Formula; Space group; Case; Method; Result; measured
AgCuAl; P3m1; -; MACE-MPA-0 (machine-learned potential); elastic stiffness constant C44 32.52 GPa; -
TiWSi4(110) surface; F222; slab thickness = 8.1 Å; PET-OMat-S (machine-learned potential); surface energy 2.3 J m-2; -
InGaO3; R3c; -; PBEsol; formation energy -1.8 eV/atom; -
Mg3P2; P-3m1; neutral O interstitial, 30-atom cell; PBEsol; "calculated widest band gap in the vicinity of the Fermi level 1.207 eV; calculated highest occupied to lowest unoccupied eigenvalue gap 1.207 eV"; undoped Mg3P2 (Ia-3): band gap 1.6 eV (approximate value)
KNaLi2Te2(110) surface; Pmma; slab thickness = 9.3 Å; PBE+D3(BJ); ionisation energy 4.2 eV; -
NiRu3Si8; Pm-3m; -; PBEsol; "ρ 5.631 g/cm³; average nearest-neighbor distance ⟨dNN⟩ 2.345 Å; length of lattice vector a 5.572 Å; average distance from Ni to its 8 nearest neighbors 2.310 Å; average distance from Ru to its 8 nearest neighbors 2.449 Å"; -
dhcp cobalt(0001) surface; P63/mmc; slab thickness = 9.9 Å; PBE; work function 5.1 eV; Co (hcp, P63/mmc): work function 5.1 eV ((0001) face, 300 K, photoemission)
Pd3RuPt2Si3; Amm2; -; PBEsol; volume per atom 14 Å³/atom; -